First-principles data

Compound, Symmetry, experiment, Method, E_f [eV/atom]
Zr3Ni3Sb4, I-43d, -, r2SCAN, -0.72
MnNiGe, F-43m, -, r2SCAN, -0.25
Pd2AgGa, Immm, -, r2SCAN, -0.45
EuH2P2O5, Amm2, -, r²SCAN+rVV10, -2.09
Mn3Cr2Se6, C2/m, -, r2SCAN, -0.85
Na2SnGeF6, Pm, -, rev-vdW-DF2, -2.50
TlOCl, Pmmn, -, vdW-DF3-opt2, -0.81
CoMnF4, I41md, -, r²SCAN+U+rVV10, -2.64
CoRh2Se4, Fd-3m, -, r2SCAN, -0.47
VClF2, C2/c, -, r²SCAN+U, -2.55
β-TiCu4, -, formation enthalpy = -27.65 kJ/mol (calorimetry), r2SCAN, -0.09
LiNiFeO4, C2/m, -, r2SCAN, -1.50
KOCN, Ima2, -, PBE, -0.98
Rb3Co2O5, Pm, -, r²SCAN+U, -1.37
BiCrO3, C2, -, r²SCAN+U, -1.62
MgCdB2O5, Pc, -, r²SCANh, -2.44
CsSrCl3, Imma, -, r2SCAN, -2.63
Cs3Sb2Br9, P-3m1, -, r²SCAN+rVV10, -1.35
libethenite-type Co2(PO4)(OH), -, -, r²SCAN+U, -1.82
SrCaMn2O6, Pmn21, -, PBEsol, -2.35
OsOF3, I4/m, -, r²SCAN+rVV10, -1.65
Ca2BrClF2, P4mm, -, vdW-DF-cx, -3.22
CuPt-ordered GaAlAs2, R3m, -, r²SCANh, -0.57
Sr4FeSnO8, P4/mmm, -, r2SCAN, -2.57
RbNbO3, P4bm, -, r²SCAN+rVV10, -2.76
CuBO2, R-3m, -, r2SCAN, -1.12
Cr6PtSi, Pm-3, -, r2SCAN, -0.12
Ti2Si, Fm-3m, -, PBE, -0.32
Na3ScBr6, P-31c, -, r2SCAN, -1.87
Rb2MnGeCl6, Fm-3m, -, r²SCAN+U, -1.67
Fe(OH)2F, Cc, -, r2SCAN, -1.55
MgMn2MoO6, R3, -, r2SCAN, -2.26